First-principles data

Task: estimate the HLE17 result for ordered In0.8Ga0.2N (space group R-3m).
Answer: calculated band-gap energy 0.39 eV
Experiment gives In0.8Ga0.2N (alloy, P63mc) a band gap of 0.98 eV (film, 10 K, photoluminescence).

Task: estimate the PET-MAD-S 1.6+D3(BJ) (machine-learned potential) result for hexagonal La2O3 (uniaxial [1-100] strain of +1.5%).
Answer: ΔE vs. the undeformed cell 0.831 meV/atom and applied uniaxial stress (σ > 0 for tension) 1.082 GPa

Task: estimate the r2SCAN result for HfSn5Se12 (space group C2).
Answer: volume 35.4 Å³/atom

Task: estimate the PBEsol result for Ti3Ru4Al (space group R-3m).
Answer: phonon-induced electrical resistivity parallel to the basal plane at room temperature 15.37 μΩ cm, 300 K lattice-scattering resistivity along c 14.11 μΩ cm, λep 0.260 and mean free path of electrons at room temperature 12.68 nm

Q: What does PBEsol give for Ag2CuZn (space group P4mm)?
A: The ρ × λ (directional average) is 8.249 10⁻¹⁶ Ω m², the basal-plane resistivity scaling figure of merit (ρ0λ) is 7.783 10⁻¹⁶ Ω m², the c-axis resistivity–mean free path product is 9.374 10⁻¹⁶ Ω m², the ν_VRH is 0.379, the longitudinal acoustic velocity (polycrystalline average) is 4.162 km s⁻¹ and the isotropic aggregate VS is 1.838 km s⁻¹.

Task: estimate the r2SCAN result for ordered NaScS1.5Te0.5 (space group C2) (remark: doubtful: it relaxed to a cell whose proportions differ from the given one's by over 8%).
Answer: mh* (harmonic average over directions) 1.979 m_e

Q: What does PBEsol give for LiInSeS (space group I212121) (remark: without LO-TO splitting)?
A: The ω_max(Γ) is 365 cm^-1.

Task: estimate the HSE06 result for TaIrNiAl (space group R3m).
Answer: formation energy from the elements -0.69 eV/atom